formula, symmetry, system, experiment, method, remark, result
Au6HfMn, "C2/m, no. 12", +2.4% uniaxial deformation along [010], -, r2SCAN meta-GGA, -, magnetization M 0.57 μB/atom
Ga2As2Se3Te3, P2/m, -, -, rVV10, -, θ_D^el 189.7 K
R-phase NiTi, "P-3, no. 147", +2% (0001) biaxial strain, unstrained NiTi (P-3): volume 13.66 Å³/atom (diffraction), HSE06 hybrid DFT, -, cell volume per atom 13.5 Å³/atom
Fe2Pt, P-3m1, -, -, HSE12, -, density of states within about 0.2 eV of the Fermi energy 0.301 states/eV per atom; electron spin polarization in an energy window around E_F -32.32 %; maximum site-projected spin moment 3.586 μ_B
As2BaF8, "C2/m, no. 12", -, -, r²SCAN+D3(BJ), -, effective mass of electrons 1.59 m0
Al3Ga3N5P, "Pmm2, no. 25", -1% uniaxial deformation along [010], -, DFT (PBEsol), -, calculated E_gap 0.00 eV
MnNi2PtW2, "P4mm, no. 99", -, -, PBEsol+DMFT, -, calculated E_gap 0.00 eV
Mn2Ru3Pt2Ni3, P4/mmm, -, -, PET-OMat-S (machine-learned potential), without LO-TO splitting, top zone-centre optical mode 244 cm⁻¹